First-principles data

rMS-RPBEl predicts that platinum diantimonide (PtSb2) (Fm-3m) has a volume of 23.6 Å³/atom. When PtSb2 (Pa-3) is measured, the volume is 22.28 Å³/atom (diffraction). PET-OMAD-S (machine-learned potential) gives MgTl2SnS4 (I-42m) a heat of formation of -0.65 eV atom⁻¹. HSE06 gives stannite Cu2CdSiTe4 (I-42m) ((110) biaxial strain, ε = +2%) a computed direct band gap of 1.127 eV, a strain energy Es of 6.522 meV atom⁻¹ and a direction-averaged in-plane stress σip (positive for tension) of 1.813 GPa. MS2 gives MgAs2O6 (P-31m) (remark: doubtful: it includes the strain energy of another functional's geometry) a heat of formation of -1.67 eV atom⁻¹.